Q: What does HSE06 give for Ge_Al (site 2 of 3) in InGaAl3N5 in Cm, #8 (1 in every 9 substituted)?
A: The computed largest gap near E_F is 2.702 eV and the computed energy of the lowest unoccupied state relative to the highest occupied state is 0.000 eV.

Q: What does r²SCAN give for La_i (q = 0) in La2Se2HF in P-6m2, #187 (simulation box of 24 atoms)?
A: The computed largest gap near E_F is 2.331 eV and the computed energy of the lowest unoccupied state relative to the highest occupied state is 0.000 eV.

Q: What does BLYP give for Se_O (site 7 of 9) in La4LuScO9 in Cm, #8 (1 in every 18 substituted)?
A: The computed largest gap near E_F is 2.932 eV and the computed energy of the lowest unoccupied state relative to the highest occupied state is 2.932 eV.

Q: What does PBEsol+D3 give for V_Cl (q = 0) in Cs2PbCl6 in P-3, #147 (simulation box of 27 atoms) (remark: doubtful: the moment doesn't fit the electron count, so bands are partly filled on this k-mesh)?
A: The computed largest gap near E_F is 2.951 eV and the computed energy of the lowest unoccupied state relative to the highest occupied state is 0.000 eV.

Task: estimate the HISS result for Se_Al in 2H delafossite CuAlO2 (1 in every 8 substituted).
Answer: computed largest gap near E_F 1.732 eV, computed energy of the lowest unoccupied state relative to the highest occupied state 1.732 eV, net spin magnetisation per cell 1 μB and highest spin moment of any atom 0.374 μB

Task: estimate the HSE06 result for Ba_Sr in SrHfO3 in Pnma, #62 (1 in every 8 substituted).
Answer: computed largest gap near E_F 5.735 eV and computed energy of the lowest unoccupied state relative to the highest occupied state 5.735 eV
When SrHfO3 (Pnma) is measured, the band gap is 6.1 eV (film, spectroscopic ellipsometry).

Task: estimate the SOGGA result for Sn_Ga (site 3 of 6) in Ga6AlN2P5 in Cm, #8 (1 in every 12 substituted).
Answer: computed largest gap near E_F 0.812 eV and computed energy of the lowest unoccupied state relative to the highest occupied state 0.000 eV

Q: What does HSE06 give for Se_As in K2SiAs2 in Ibam, #72 (1 in every 12 substituted) (remark: doubtful)?
A: The computed largest gap near E_F is 0.865 eV.